Simulation summary

Experiment gives unstrained Al (Fm-3m) a resistivity of 2.65 μΩ cm (polycrystal, 293 K, handbook value). DFT (r2SCAN) predicts that fcc Al (uniaxial strain ∥ [111]: -1.2%) has an electrical resistivity at 300 K of 2.1 μΩ·cm. DFT-PBEsol predicts that HfNiSi2 (Pmn21) has an electrical resistivity at 300 K of 40.0 μΩ·cm. DFT (r2SCAN) predicts that PtAu2Zn (P4mm) (on the lattice of NiAu2Zn) has an electrical resistivity at 300 K of 4.4 μΩ·cm. DFT (r2SCAN) predicts that WRu3 (P63/mmc) has an electrical resistivity at 300 K of 28.4 μΩ·cm. DFT (r2SCAN) predicts that NbTa2W3 (Amm2) has an electrical resistivity at 300 K of 8.6 μΩ·cm. DFT (r2SCAN) gives LaAuCu4 (F-43m) an electrical resistivity at 300 K of 27.8 μΩ·cm. DFT-PBEsol predicts that Zr2Mo (C2/m) (using the Ti2Mo cell parameters) has an electrical resistivity at 300 K of 22.5 μΩ·cm. DFT (r2SCAN) gives TiWAu (P-3m1) an electrical resistivity at 300 K of 50.7 μΩ·cm. In experiments on ZrSi2 (Cmcm), the resistivity is 35 μΩ cm (295 K). DFT (r2SCAN) predicts that ZrSi2 (Cmmm) has an electrical resistivity at 300 K of 25.9 μΩ·cm. DFT-PBEsol predicts that TaTiMo3 (I4mm) has an electrical resistivity at 300 K of 9.2 μΩ·cm. DFT (r2SCAN) gives Ti4NiCu (P4/mmm) an electrical resistivity at 300 K of 32.2 μΩ·cm. DFT-PBEsol gives TiTa2Mo (Fm-3m) an electrical resistivity at 300 K of 19.9 μΩ·cm. DFT (r2SCAN) gives NbAu2Ag (P4/mmm) an electrical resistivity at 300 K of 14.9 μΩ·cm. DFT (r2SCAN) gives Ni2CuAl (P4/mmm) an electrical resistivity at 300 K of 8.7 μΩ·cm. DFT-PBEsol gives Ti2CN (P-3m1) an electrical resistivity at 300 K of 22.3 μΩ·cm. DFT (r2SCAN) predicts that ScPt2Cu (I4/mmm) has an electrical resistivity at 300 K of 8.4 μΩ·cm. DFT (r2SCAN) gives MoW2 (Cmme) an electrical resistivity at 300 K of 5.9 μΩ·cm. DFT (r2SCAN) gives Y2TiNiCu2Al3 (Amm2) an electrical resistivity at 300 K of 86.7 μΩ·cm. DFT-PBEsol predicts that LaPt2Cd2 (I4/mmm) has an electrical resistivity at 300 K of 20.5 μΩ·cm. DFT-PBEsol gives L11 PdPt (R-3m) an electrical resistivity at 300 K of 8.4 μΩ·cm. DFT-PBEsol predicts that GaAl2N2P (P3m1) (uniaxial strain ∥ [11-20]: -0.75%) has an electrical resistivity at 300 K of 43.5 μΩ·cm. DFT-PBEsol predicts that TaTiB4 (Pmmm) (1 + 1 superlattice) has an electrical resistivity at 300 K of 5.1 μΩ·cm. DFT-PBEsol gives Y3Ru2Cd (P4/mmm) (using the Y3Ru2In cell parameters) an electrical resistivity at 300 K of 15.6 μΩ·cm. DFT-PBEsol predicts that Ti2PdN (R3m) has an electrical resistivity at 300 K of 42.7 μΩ·cm.